SrZrO3 (space group C2/c), (001) surface, 8.3 Å film / HLE16 / theoretical band gap: 4.52 eV
MgCd₃SeTe₃ (space group #38), Cl atom occupying a Se lattice site (Cl_Se), 1 out of 4 / AM05 / theoretical widest gap near the Fermi level: 0.749 eV / theoretical gap between filled and empty levels: 0.000 eV
CrClBr2 (space group C2/m), sheet, 2 layers / rev-vdW-DF2 / largest spin moment on one atom: 2.884 μB
WCoNi (space group C2) / DFT-PBEsol / volume: 11.9 Å³/atom
TiRu₂Ni₃Al₄ (space group #99) / DFT-PBEsol / elastic constant C33: 280.9 GPa / elastic constant C44: 106.9 GPa / Poisson's ratio (Hill average): 0.285 / longitudinal speed of sound in a polycrystal: 6.714 km/s / transverse speed of sound in a polycrystal: 3.681 km/s / elastic Debye temperature: 524.4 K
lapieite (CuNiSbS₃), (001) slab, 12.1 Å thick layer / DFT (LDA) / theoretical band gap: 0.43 eV
LaIr₂GeP(100) surface (space group #129), 8.3 Å thick layer / DFT-HSE06 (remark: doubtful: it includes the strain energy of another functional's geometry) / surface energy: 1.19 J/m2
B2 thorium monoselenide(110) surface, 20.4 Å thick layer / DFT-HSE06 / theoretical band gap: 0.00 eV [experiment: bulk ThSe (Fm-3m): band gap 0 eV (a metal, no gap)]
manganese aluminium boride MAB phase (space group #65) / optPBE-vdW / density of states within about 0.4 eV of the Fermi level: 0.581 states/eV per atom / spin polarisation near the Fermi level: 10.33 % / largest spin moment on one atom: 0.286 μB [experiment: ordered moment 0.71 μB (for Mn, 1.6 K, neutron powder diffraction)]
YSc₅AlN₇ (space group #8) / DFT-r2SCAN / lattice constant a: 13.92 Å / lattice constant b: 3.186 Å / lattice constant c: 7.820 Å
ZnReF₆(112̄0) surface (space group #148), 12.9 Å thick layer / DFT-PBEsol / magnetic moment: 0.38 μB/atom
ordered Sn₀.₂₅Ge₀.₇₅ (space group #166), neutral Ge-on-Sn antisite defect (Ge_Sn), supercell of 32 atoms / SCAN+rVV10 / density of states within about 0.4 eV of the Fermi level: 0.070 states/eV per atom
bismuth orthotantalate (space group #30), Ga atom occupying a Bi lattice site (Ga_Bi), 1 out of 4 / GW (G0W0 from r2SCAN) / theoretical widest gap near the Fermi level: 4.466 eV / theoretical gap between filled and empty levels: 4.466 eV [experiment: undoped BiTaO4 (P-1): band gap 2.77 eV (powder, UV-visible diffuse reflectance)]
V2CS2 (space group R-3m), Se substituting for S, 1 in 14 / rVV10 / density of states within about 0.4 eV of the Fermi level: 0.405 states/eV per atom
Mn₆Co₅Pt(001) surface (space group #71), 12.1 Å thick layer / HISS / largest spin moment on one atom: 4.141 μB
2H-tantalum disulphide (space group #194) / SCAN+rVV10 / density of states within about 0.4 eV of the Fermi level: 0.610 states/eV per atom